DFT results

According to PBEsol+U, NaCaAsO4 (Pnma) has a theoretical minimum direct band gap of 3.570 eV.
According to DFT (PBEsol), Ga2AlAs3 (Imm2) (biaxially strained by -2% in the (001) plane) has a lowest zone-centre optic mode frequency (negative when imaginary) of 73.20 cm-1.
In experiments on AlAs (F-43m), the band gap is 2.15 eV (300 K). According to DFT-LDA, WZ AlAs has a theoretical E_gap of 1.60 eV.
According to DFT-LDA, CdSnSTe (P4/mmm) (on the lattice of PbSnSTe) has a mean density of states in a window of roughly ±0.2 eV centred on EF of 0.220 states/eV per atom and a Fermi-surface average of vF of 7.064 10⁵ m/s.
At the r²SCAN+rVV10 level, RhPtAl2 (P4/mmm) (remark: doubtful: it includes the strain energy of another functional's geometry) shows an E_form of -1.07 eV/atom.
According to DFT (r2SCAN), marcasite-type FeP2 (remark: doubtful) has an average electron effective mass of 1.08 m0.
According to AM05, Mo3CrN4 (C2/m) has a mean density of states in a window of roughly ±0.4 eV centred on EF of 0.545 states/eV per atom and a largest atomic spin magnetic moment of 0.884 μB.
According to DFT (PBEsol), CoNiSi2 (Pmn21) (biaxially strained by -1% in the (001) plane) has a lattice parameter along the a axis of 3.091 Å, a b of 5.128 Å, a cell length c of 5.784 Å, a ρ of 6.295 g/cm3, a mean nearest-neighbour (NN) spacing of 2.248 Å and a shortest Co nearest-neighbour distance of 2.262 Å.
According to PW91, Li3AuO (Pm-3m) has a νH of 0.241, a polycrystalline P-wave velocity of 3.932 km s⁻¹, a polycrystalline transverse sound velocity of 2.295 km s⁻¹ and a Debye characteristic temperature from elastic data of 326.7 K.
According to DFT (PBEsol), Li2MgGa (P63/mmc) has a C33 of 60.56 GPa, a C44 of 5.12 GPa and a νH of 0.324.
At the DFT (PBE) level, SiO2 (I41/amd) shows an energy per atom referenced to the P3221 structure of 232.1 meV per atom.
According to HSE06@PBE, CaCdF4 (R-3m) (biaxially strained by +0.75% in the (10-10) plane) has a theoretical E_gap of 6.23 eV.
According to vdW-DF-cx, CuSnO2 (P4/nmm) has a mean density of states in a window of roughly ±0.2 eV centred on EF of 0.393 states/eV per atom.
At the DFT (r2SCAN) level, CuNiAlF6 (P321) shows a magnetization M of 0.22 Bohr magnetons per atom.
At the MS2 level, Al2PAs (P-4m2) ([100]–[001] shear strain: +5.4%) shows an energy relative to the unstrained structure of 12.28 meV per atom and a τ of 3.366 GPa.
As measured, unstrained AlN (P63mc) has a volume of 10.43 Å³/atom (diffraction). At the DFT (PBE) level, AlN (under uniaxial strain of -1.5% in the [11-20] direction) shows an average volume per atom of 10.5 Å³/atom.
According to MACE-MPA-0 (machine-learned potential), ZrTi5C2N2 (C2) (remark: without LO-TO splitting) has a highest Γ-point phonon frequency of 592 cm-1.
According to AM05, SnGe (P63/mmc) (remark: doubtful: it relaxed to a cell whose proportions differ from the given one's by over 8%) has an average volume per atom of 23.4 Å³/atom.
According to DFT (PBEsol), HfVS4 (R-3m) has an average volume per atom of 17.5 Å³/atom.
At the PET-OMAD-S (machine-learned potential) level, Ta3WSe8 (Cmmm) (remark: without LO-TO splitting) shows a highest Γ-point phonon frequency of 293 cm-1.
At the PBE+D3(BJ) level, CdSn3O4 (Pmm2) (4.5 GPa) (remark: doubtful) shows a mean density of states in a window of roughly ±0.2 eV centred on EF of 0.115 states/eV per atom.
In experiments on Mn4N (Pm-3m), the saturation moment per atom is 0.2 μB (0 K). According to DFT (PBEsol), Mn4N (Pm-3m) (remark: doubtful) has a magnetization M of 0.31 Bohr magnetons per atom.
According to PET-MAD-S 1.6 (machine-learned potential), B19 TiPd (under uniaxial strain of +4.5% in the [010] direction) has an energy relative to the unstrained structure of 14.75 meV per atom and a tension-positive uniaxial stress of 5.795 GPa.
At the PET-OMat-S (machine-learned potential) level, TiVO4 (Cmmm) (biaxially strained by +0.5% in the (010) plane) shows an average volume per atom of 10.6 Å³/atom.